Computed values

Formula & Space group & Theory & Volume [Å³ per atom] & experiment \\
\hline
AuK2AsS4 & P2_1/m & r2SCAN+rVV10 & 26.2 & - \\
PbPoS3 & Pnma & r2SCAN+rVV10 & 26.0 & - \\
CdCl2-type NiO2 & - & r2SCAN+rVV10 & 9.7 & - \\
CoCrBaP2 & I-4m2 & r2SCAN meta-GGA & 19.3 & - \\
Cs2AgF5 & P4/mmm & r2SCAN meta-GGA & 22.7 & - \\
Ag17Te2 & P-1 & r2SCAN+rVV10 & 19.2 & - \\
C38-type AlMnGe & - & r2SCAN meta-GGA & 14.8 & volume = 15.15 Å³/atom (diffraction) \\
LuBiTe3 & R3m & r2SCAN+rVV10 & 33.6 & - \\